First-principles data

MgTeSe4 (space group P2/c) / DFT (PBEsol) / volume 26.1 A^3/atom
Sr2PtPd3 (space group R-3m), +0.8% biaxial strain in the (10-10) plane / PET-MAD-S 1.6 (machine-learned potential) / volume 20.3 A^3/atom
Hf4AuC2S (space group P-6m2) / BEEF-vdW / ΔHf -1.04 eV per atom
In2AlGaSe4 (space group I-42m) / SCAN+rVV10 / density of electronic states g(E) within roughly 0.4 eV on either side of the Fermi level 0.117 states/eV per atom / energy relative to the composition-weighted average of InGaSe2 and InAlSe2 in their I4/mcm forms 0.893 meV/atom
NiAu3 (space group I4/mmm) / EAM (force field) / volume 15.6 A^3/atom
cotunnite-type lead bromide / DFT (PBEsol) / density ρ 6.822 g/cm3 / mean nearest-neighbour distance 2.976 Å / cell length a 7.949 Å / b 4.679 Å / length of lattice vector c 9.607 Å / average distance from the Br site to the atoms in its nearest-neighbour shell 3.108 Å [lab value: density = 6.69 g/cm³ (orthorhombic, 298 K), a = 8.059, b = 4.732, c = 9.54 Å (diffraction, on the paper's own axes)]
TiAg2 (space group P4/nmm) / HISS / lowest zone-center optical phonon frequency (negative if imaginary) 58.69 cm^-1
SrTeO4 (space group P2/c) / DFT (PBEsol) / lowest zone-center optical phonon frequency (negative if imaginary) 47.82 cm^-1 / one-third of the trace of the high-frequency dielectric tensor 3.787 / directionally averaged long-wavelength refractive index 1.946
MgHg4Te5 (space group R3m), with the lattice vectors of CdHg4Te5 / r2SCAN meta-GGA / mean nearest-neighbour distance 2.841 Å / mean distance d_avg of the 4 nearest atoms from the Mg site 2.817 Å
zirconium monotelluride (space group P-6m2), +2.4% equibiaxial strain in (10-10) / PET-OMat-S (machine-learned potential) (remark: without LO-TO splitting) / highest Γ-point phonon frequency 192 cm^-1
K6Ag2IBr3 (space group C2) / HSE06 hybrid DFT (remark: without LO-TO splitting) / highest Γ-point phonon frequency 126 cm^-1
Rb2CsRhF6 (space group Fm-3m) / B1WC / volume 20.5 A^3/atom